First-principles data

Calculations on the strontium lanthanum oxide SrLa4O6 (Cmcm) with r²SCAN yield a formation energy of -3.2 eV/atom. With r2SCAN+rVV10, we obtain for the (0001) surface of 2H-NbS2 (P63/mmc) an ionization potential of 6.3 eV. Calculations on tetragonal perovskite potassium niobate with r²SCAN yield a formation energy of -2.8 eV/atom. Measurements on KNbO3 (orthorhombic perovskite, Amm2) find a formation enthalpy of -2.769 eV/atom (powder, 298 K, oxide melt solution calorimetry with thermochemical cycle). Calculations on the (110) surface plane of molybdenum carbide Mo3C (P4/nmm) with GGA-PBEsol yield a work function of 4.7 eV.